{"formula": "MoCu2Cl6", "sg": "R-3", "xc": "LDA", "net moment [μB/atom]": 0.22}
{"formula": "SnCoBr6", "sg": "R-3", "xc": "HSE06", "net moment [μB/atom]": 0.38}
{"formula": "CrB-type manganese monoboride", "case": "(010)-plane biaxial strain: -1.6%", "xc": "HISS", "net moment [μB/atom]": 1.32, "experiment": "unstrained MnB (Cmcm): saturation moment per atom = 0.77 μB (10 K, vibrating-sample magnetometry)"}
{"formula": "PbCoLa", "sg": "P4/nmm", "xc": "GGA-PBEsol", "net moment [μB/atom]": 0.29}
{"formula": "C14H20MnN2O10", "sg": "P-1", "xc": "DD-RSH-CAM", "net moment [μB/atom]": 0.11}
{"formula": "Ni4Co3Fe", "sg": "Immm", "xc": "vdW-DF2", "net moment [μB/atom]": 1.26}
{"formula": "NiMn2Fe", "sg": "P2/m", "case": "in the unit cell of FePd2Ni", "xc": "r²SCAN", "net moment [μB/atom]": 2.77}
{"formula": "Ni7W", "sg": "Fm-3m", "xc": "r²SCAN", "net moment [μB/atom]": 0.21}
{"formula": "TiHf2O5", "sg": "Cmc21", "xc": "r2SCAN+D3(BJ)", "net moment [μB/atom]": 0.25}
{"formula": "CoRhMnSi", "sg": "F-43m", "case": "(001)-plane biaxial strain: -2%", "xc": "r²SCAN", "net moment [μB/atom]": 1.25}
{"formula": "vanadium-gallium", "sg": "P63/mmc", "case": "in the unit cell of V3Sn", "xc": "HSE06", "net moment [μB/atom]": 0.71}
{"formula": "NiAgCo4", "sg": "P-6m2", "xc": "r²SCAN", "net moment [μB/atom]": 1.32}